Task: estimate the PET-OMat-S (machine-learned potential) result for AgRh7 [Fm-3m, #225] (remark: without LO-TO splitting).
Answer: top optical phonon 243 cm-1

Task: estimate the LDA result for HfBaSb2O8 [C2/m, #12] (+1.5% biaxial strain parallel to (001)) (remark: doubtful).
Answer: hole mass (harmonic mean over directions) 3.590 m_e

Task: estimate the GGA-PBEsol result for Pd2Co3Ni2 [R3m].
Answer: net moment 1.04 μB/atom

Task: estimate the MACE-MPA-0 (machine-learned potential) result for PbSi5Ge6 [P3m1, #156] (at 0.5 GPa).
Answer: volume 23.1 Å³/atom

Task: estimate the r²SCAN result for ordered In2.5Ga0.5AlNP3 [Cm, #8] (+1% uniaxial deformation along [001]).
Answer: lattice constant a 25.60 Å, lattice constant b 3.880 Å, lattice constant c 6.832 Å, density 4.481 g/cm³, mean distance to the nearest neighbour 2.295 Å and shortest distance from In to its first shell of neighbours 2.168 Å

Task: estimate the optPBE-vdW result for VCo4Ga3 [Cmcm] (at 2.5 GPa).
Answer: net moment 0.25 μB/atom

Q: What does HSE06@PBE give for Li2CAs2 [I4/mmm, #139]?
A: The calculated smallest direct gap is 1.159 eV.

Q: What does GGA-PBEsol give for RuNbSi [P-62m, #189]?
A: The calculated band gap is 0.00 eV.
Measurements on RuNbSi (TiFeSi type, oI36, Ima2) find a band gap of 0 eV (a metal, no gap).

Q: What does non-SCC DFTB+LJ (tight binding) give for C30H12O4 [P-1, #2] (at 8 GPa) (remark: doubtful)?
A: The hole mass (harmonic mean over directions) is 2.261 m_e.

Q: What does WC give for InCuCoSb [P2/m, #10] (+0.8% uniaxial deformation along [010])?
A: The calculated band gap is 0.00 eV.

Task: estimate the rVV10 result for C14H8AuAs6O2 [P-1, #2] (at 3 GPa).
Answer: density 3.629 g/cm³, mean distance to the nearest neighbour 1.357 Å and mean distance from the As site to its first shell of neighbours 1.815 Å

Task: estimate the WC result for HgPb2Se2Te [Cm, #8].
Answer: volume 28.9 Å³/atom

Q: What does GGA-PBEsol give for chalcopyrite SnCdAs2 (-1.5% biaxial strain parallel to (110))?
A: The volume is 27.5 Å³/atom.

Q: What does SCAN+rVV10 give for W2BaO4 [I4_1/amd, #141]?
A: The calculated band gap is 0.00 eV.

Task: estimate the PET-MAD-S 1.6 (machine-learned potential) result for Zn3Ta5 [I4/mcm, #140].
Answer: lowest optical phonon at the zone centre (negative if imaginary) 48.40 cm⁻¹

Q: What does MACE-MPA-0 (machine-learned potential) give for La3Sb2Te [P-3m1, #164] (remark: without LO-TO splitting)?
A: The top optical phonon is 133 cm-1.

Q: What does PET-MAD-S 1.6 (machine-learned potential) give for SnHgGePAs [Pm, #6] (remark: without LO-TO splitting)?
A: The top optical phonon is 334 cm-1.

Task: estimate the GGA-PBEsol result for Pt9FeV2 [P4/mmm, #123].
Answer: calculated band gap 0.00 eV

Task: estimate the HSE result for ZrLa2MgO6 [R-3, #148].
Answer: onset of strong absorption (10 per μm) 6.639 eV, reflectance at 589 nm 11.45 %, refractive index at 589 nm 2.023, extinction coefficient at 589 nm 0.000, refractive index at 193 nm 2.732 and extinction coefficient at 193 nm 0.053

Q: What does r2SCAN+D3(BJ) give for ε-TeI4 (uniaxial ε_[001] = +2.25%, ε_⊥ = 0)?
A: The calculated smallest direct gap is 1.888 eV.

Q: What does GGA-PBEsol give for Sr2ZrNi3Sb4 [P-4m2]?
A: The elastic constant C33 is 130.3 GPa, the elastic constant C44 is 29.30 GPa, the Poisson's ratio (Hill average) is 0.330, the longitudinal speed of sound in a polycrystal is 4.217 km/s, the transverse speed of sound in a polycrystal is 2.124 km/s and the elastic Debye temperature is 253.6 K.

Task: estimate the GGA-PBEsol result for HfZrSi2O8 [Pm] (remark: doubtful).
Answer: hole mass (harmonic mean over directions) 3.025 m_e

Task: estimate the GGA-PBEsol result for RuSrO3 [Imma, #74].
Answer: density of states within about 0.2 eV of the Fermi level 0.493 states/eV per atom, spin polarisation near the Fermi level -19.66 % and largest spin moment on one atom 1.223 μB
Experiment gives RuSrO3 (Pnma) an ordered moment of 1.4 μB (for Ru, neutron powder diffraction).

Task: estimate the PET-OMat-S (machine-learned potential) result for V2AgO6 [P-1] (remark: without LO-TO splitting).
Answer: top optical phonon 901 cm-1

Task: estimate the DD-r2SCANH result for ZnN4H8Cl2 [C2/m, #12].
Answer: calculated smallest direct gap 8.281 eV and median energy of the optical transitions 13.91 eV

Task: estimate the LDA (VWN) result for PdNa2Br6 [R-3, #148].
Answer: calculated band gap 0.88 eV

Task: estimate the r²SCAN result for LuNiPb [P63mc] (at 4 GPa).
Answer: lattice constant a 4.444 Å, lattice constant c 6.913 Å, density 12.38 g/cm³, mean distance to the nearest neighbour 2.705 Å, shortest distance from Pb to its first shell of neighbours 2.631 Å and longest distance from Pb to its first shell of neighbours 3.154 Å

Q: What does HSE12s give for Cd3BeSeTe3 [Amm2, #38] (using the BeZn3SeTe3 cell parameters)?
A: The calculated band gap is 2.27 eV.

Task: estimate the r²SCAN result for Be2Zn2STe3 [Pmm2] (at 2 GPa).
Answer: mean electron mass 0.38 m_e

Q: What does N12 give for Bi2MnSr [I-4m2, #119]?
A: The largest spin moment on one atom is 3.413 μB.
Experimentally, Bi2MnSr (I4/mmm) has an ordered moment of 3.75 μB (single crystal, for Mn, 10 K, single-crystal neutron diffraction).

Q: What does GGA-PBEsol give for B20 MnSi [P2_13, #198] (+1% uniaxial deformation along [001])?
A: The density of states within about 0.2 eV of the Fermi level is 0.688 states/eV per atom, the spin polarisation near the Fermi level is -36.36 %, the largest spin moment on one atom is 0.944 μB, the energy relative to the unstrained cell is 1.168 meV/atom and the uniaxial stress, positive in tension is 3.484 GPa.
In the lab, unstrained MnSi (B20, P213) shows an ordered moment of 0.4 μB (for Mn, approximate, helical ordered state).

Task: estimate the PBEsol+DMFT result for CdMnSc2C [P4/mmm, #123].
Answer: largest lasting moment of a d shell in the paramagnet 2.172 μB and largest instantaneous moment of a d shell 2.792 μB